* In1 Mg3 Pb2 Pd2 Ru1 in Amm2: PET-MAD-S 1.6 (machine-learned potential) arithmetic mean of the Voigt and Reuss shear moduli 27.94 GPa, isotropic Young's modulus in the Voigt–Reuss–Hill (VRH) scheme 75.35 GPa, isotropic Poisson ratio (VRH) 0.349, speed of sound (longitudinal, polycrystalline) 3.705 km/s, v_t (polycrystal) 1.786 km/s, Debye characteristic temperature from elastic data 222.8 K
* Cu1 Na1 Se1 in P6_3/mmc: SevenNet-l3i5 (machine-learned potential) arithmetic mean of the Voigt and Reuss shear moduli 18.27 GPa, isotropic Young's modulus in the Voigt–Reuss–Hill (VRH) scheme 47.79 GPa, single-crystal elastic constant C11 122.9 GPa, single-crystal elastic constant C12 66.82 GPa, single-crystal elastic constant C13 14.58 GPa, single-crystal elastic constant C33 34.28 GPa
* CaSn2S3 in P-3m1: LDA arithmetic mean of the Voigt and Reuss shear moduli 35.71 GPa, isotropic Young's modulus in the Voigt–Reuss–Hill (VRH) scheme 90.83 GPa, single-crystal elastic constant C11 109.0 GPa, single-crystal elastic constant C12 35.59 GPa, single-crystal elastic constant C13 51.91 GPa
* wurtzite InP in P6_3mc: PET-OMat-S+D3(BJ) (machine-learned potential) arithmetic mean of the Voigt and Reuss shear moduli 31.23 GPa, isotropic Young's modulus in the Voigt–Reuss–Hill (VRH) scheme 80.51 GPa, single-crystal elastic constant C11 107.9 GPa, single-crystal elastic constant C12 47.83 GPa, single-crystal elastic constant C13 33.20 GPa, single-crystal elastic constant C33 128.2 GPa; vs expt.: InP (F-43m): shear modulus 34 GPa; InP (zincblende, F-43m): Young's modulus 92 GPa (single crystal, 300 K, any direction within (111) plane, derived from measured elastic constants, ultrasound velocity)
* Cr2 Pd9 Ti1 in P4/mmm: MACE-MPA-0 (machine-learned potential) arithmetic mean of the Voigt and Reuss shear moduli 75.64 GPa, isotropic Young's modulus in the Voigt–Reuss–Hill (VRH) scheme 195.9 GPa, single-crystal elastic constant C11 230.8 GPa, single-crystal elastic constant C12 129.4 GPa, single-crystal elastic constant C13 123.5 GPa, single-crystal elastic constant C33 220.6 GPa
* Ca1 Cl3 In1 in R3m: PET-OMAD-S (machine-learned potential) arithmetic mean of the Voigt and Reuss shear moduli 10.23 GPa, isotropic Young's modulus in the Voigt–Reuss–Hill (VRH) scheme 26.46 GPa, single-crystal elastic constant C11 36.20 GPa, single-crystal elastic constant C12 14.17 GPa, single-crystal elastic constant C13 16.40 GPa, single-crystal elastic constant C33 27.16 GPa
* P3 Rb1 Zn4 in R-3m, on the lattice of KZn4P3: MACE-MPA-0 (machine-learned potential) arithmetic mean of the Voigt and Reuss shear moduli 23.49 GPa, isotropic Young's modulus in the Voigt–Reuss–Hill (VRH) scheme 61.11 GPa, single-crystal elastic constant C11 98.22 GPa, single-crystal elastic constant C12 44.57 GPa, single-crystal elastic constant C13 29.18 GPa, single-crystal elastic constant C33 69.88 GPa
* Ba6 O8 Sn1 in Fm-3m: r²SCAN arithmetic mean of the Voigt and Reuss shear moduli 38.10 GPa, isotropic Young's modulus in the Voigt–Reuss–Hill (VRH) scheme 98.51 GPa, single-crystal elastic constant C11 135.7 GPa, single-crystal elastic constant C12 50.96 GPa, single-crystal elastic constant C44 35.50 GPa
* wurtzite HgTe: optB88-vdW arithmetic mean of the Voigt and Reuss shear moduli 10.33 GPa, isotropic Young's modulus in the Voigt–Reuss–Hill (VRH) scheme 28.20 GPa, single-crystal elastic constant C11 49.08 GPa, single-crystal elastic constant C12 30.74 GPa, single-crystal elastic constant C13 23.21 GPa, single-crystal elastic constant C33 60.36 GPa; vs expt.: HgTe (F-43m): shear modulus 14.7 GPa, Young's modulus 39.4 GPa (290 K, Hill average from single-crystal stiffnesses)
* Ga2 Nd1 Sb1 in P4/mmm: SevenNet-l3i5 (machine-learned potential) arithmetic mean of the Voigt and Reuss shear moduli 16.67 GPa, isotropic Young's modulus in the Voigt–Reuss–Hill (VRH) scheme 45.34 GPa, single-crystal elastic constant C11 73.45 GPa, single-crystal elastic constant C12 50.73 GPa, single-crystal elastic constant C13 43.53 GPa, single-crystal elastic constant C33 66.42 GPa
* Cr1 Mn2 Rh12 Ti1 in I4/mmm: PET-OMat-S (machine-learned potential) arithmetic mean of the Voigt and Reuss shear moduli 136.0 GPa, isotropic Young's modulus in the Voigt–Reuss–Hill (VRH) scheme 318.7 GPa, single-crystal elastic constant C11 274.3 GPa, single-crystal elastic constant C12 88.42 GPa, single-crystal elastic constant C13 109.6 GPa, single-crystal elastic constant C33 297.3 GPa
* Ag8 Al1 in C2/m: EAM (force field) arithmetic mean of the Voigt and Reuss shear moduli 29.81 GPa, isotropic Young's modulus in the Voigt–Reuss–Hill (VRH) scheme 81.34 GPa, isotropic Poisson ratio (VRH) 0.364, speed of sound (longitudinal, polycrystalline) 3.802 km/s, v_t (polycrystal) 1.756 km/s, Debye characteristic temperature from elastic data 229.1 K
* Te1 V2 in C2/m: PET-OMat-S (machine-learned potential) arithmetic mean of the Voigt and Reuss shear moduli 46.39 GPa, isotropic Young's modulus in the Voigt–Reuss–Hill (VRH) scheme 119.3 GPa, isotropic Poisson ratio (VRH) 0.286, speed of sound (longitudinal, polycrystalline) 4.658 km/s, v_t (polycrystal) 2.549 km/s, Debye characteristic temperature from elastic data 324.2 K
* Al7 As1 P2 Sb4 in R3m: PET-OMAD-S (machine-learned potential) arithmetic mean of the Voigt and Reuss shear moduli 29.63 GPa, isotropic Young's modulus in the Voigt–Reuss–Hill (VRH) scheme 76.14 GPa, single-crystal elastic constant C11 101.6 GPa, single-crystal elastic constant C12 38.38 GPa, single-crystal elastic constant C13 33.80 GPa, single-crystal elastic constant C33 116.1 GPa
* La1 S6 Sc1 Y2 in C2/m: SevenNet-0 (machine-learned potential) arithmetic mean of the Voigt and Reuss shear moduli 27.19 GPa, isotropic Young's modulus in the Voigt–Reuss–Hill (VRH) scheme 71.37 GPa, isotropic Poisson ratio (VRH) 0.312, speed of sound (longitudinal, polycrystalline) 5.036 km/s, v_t (polycrystal) 2.630 km/s, Debye characteristic temperature from elastic data 306.2 K
* Al1 Mo8 Ni1 Ta2 in P-1: EAM (force field) arithmetic mean of the Voigt and Reuss shear moduli 89.25 GPa, isotropic Young's modulus in the Voigt–Reuss–Hill (VRH) scheme 232.6 GPa, isotropic Poisson ratio (VRH) 0.303, speed of sound (longitudinal, polycrystalline) 5.448 km/s, v_t (polycrystal) 2.896 km/s, Debye characteristic temperature from elastic data 383.9 K